DFT results

compound & symmetry & case & lab value & method & remark & result \\
\hline
Cs3SnTe3 & C2/c & - & - & r²SCAN+rVV10 & - & κ_lat along the a axis at room temperature from the phonon Boltzmann equation in r2SCAN 0.31 W m⁻¹ K⁻¹; b-axis lattice thermal conductivity at room temperature from the Boltzmann transport equation with r2SCAN 0.22 W m⁻¹ K⁻¹; r2SCAN BTE lattice thermal conductivity along c at room temperature 0.25 W m⁻¹ K⁻¹; κ-weighted median phonon MFP (r2SCAN, BTE, 300 K) 6.4 nm; average LTC at room temperature excluding isotope scattering, from r2SCAN Boltzmann transport calculations 0.26 W m⁻¹ K⁻¹; four-phonon (4ph) share of scattering among the phonons responsible for heat transport at room temperature from the Peierls–Boltzmann equation in r2SCAN 16.0 % \\
Cu₄O₄STe & P2₁3 & - & - & MS2 & - & calculated minimum direct band gap 0.70 eV \\
AlFe₂Mn & I4/mmm & (100) face & - & r2SCAN meta-GGA & - & surface energy 1.94 J/m² \\
La₃PTe₂ & C2/m & - & - & r2SCAN meta-GGA & - & volume per atom 32.0 Å3/atom \\
pyrochlore Bi2Sn2O7 & Fd-3m & - & - & r²SCANh & - & electronic dielectric constant 5.13; minimum optical phonon frequency at q = 0 -82 1/cm; maximum zone-center phonon frequency with LO-TO splitting 730 1/cm \\
BiInS₄ & P2/m & - & - & HSE06 hybrid DFT & - & calculated minimum direct band gap 0.37 eV \\
O₅SbV & C2/c & temperature: 300 & - & HSE06 hybrid DFT & - & κ_L,c (300 K, BTE, HSE06) 4.69 W m⁻¹ K⁻¹ \\
orthorhombic PdSe₂ & - & carriers: electrons, per-atom: 0.05 & - & r2SCAN meta-GGA & - & r2SCAN superconducting T_c for n-type doping of 0.05 electrons/atom 1.7 K; superconducting critical temperature T_c at an electron doping of 0.05 per atom (anisotropic theory, r2SCAN) 2.0 K; e-ph coupling parameter for 0.05 excess electrons per atom using the r²SCAN functional 0.52; Allen-Dynes logarithmic average frequency ω_ln for n-type doping of 0.05 carriers per atom, calculated with r2SCAN 12.0 meV \\
SrY4Mg5 & P4/mmm & - & - & r2SCAN meta-GGA & - & ρ 3.20 g/cm3; decomposition energy ΔE_d (compound minus competing phases) 15 meV atom⁻¹; cohesive energy (E_coh) 2.78 eV/atom; density of states at the Fermi energy 0.86 per eV per atom \\
Y3C2 & P-3m1 & - & - & r2SCAN meta-GGA & - & ρ 4.54 g/cm3; decomposition energy ΔE_d (compound minus competing phases) 11 meV atom⁻¹; cohesive energy (E_coh) 5.95 eV/atom; density of states at the Fermi energy 0.33 per eV per atom \\
O₆Si₂Sn & C2/c & - & - & r2SCAN meta-GGA & - & calculated electronic band gap 3.80 eV \\
BO₃Y & Cmcm & - & BO3Y (monoclinic pseudo-vaterite, C2/c): bulk modulus = 164 GPa (high-pressure powder XRD) & r2SCAN meta-GGA & - & bulk modulus 176 GPa \\
AcNiZn₂ & Cmcm & - & - & r2SCAN meta-GGA & - & ρ 8.66 g/cm3; decomposition energy ΔE_d (compound minus competing phases) -13 meV atom⁻¹; cohesive energy (E_coh) 3.12 eV/atom; density of states at the Fermi energy 0.46 per eV per atom \\
Li3MnO3 & P42/mnm & - & - & r2SCAN meta-GGA & without scattering by spins & κ_lat along the a axis at room temperature from the phonon Boltzmann equation in r2SCAN 4.73 W m⁻¹ K⁻¹; b-axis lattice thermal conductivity at room temperature from the Boltzmann transport equation with r2SCAN 4.73 W m⁻¹ K⁻¹; r2SCAN BTE lattice thermal conductivity along c at room temperature 3.81 W m⁻¹ K⁻¹; average LTC at room temperature excluding isotope scattering, from r2SCAN Boltzmann transport calculations 4.45 W m⁻¹ K⁻¹; LTC in the direction of easiest heat flow at room temperature from the phonon Boltzmann equation at the r2SCAN level 4.73 W m⁻¹ K⁻¹ \\
Ag₆Zn₇ & I4/mmm & - & - & r2SCAN meta-GGA & - & shear modulus of elasticity 27 GPa; Young's modulus (Y) 74 GPa \\
C₃Lu₂N₆ & R3̄c & - & - & a fit to the RPA's screening (on r²SCAN's bands) & - & screening wavenumber 1.28 Å⁻¹ \\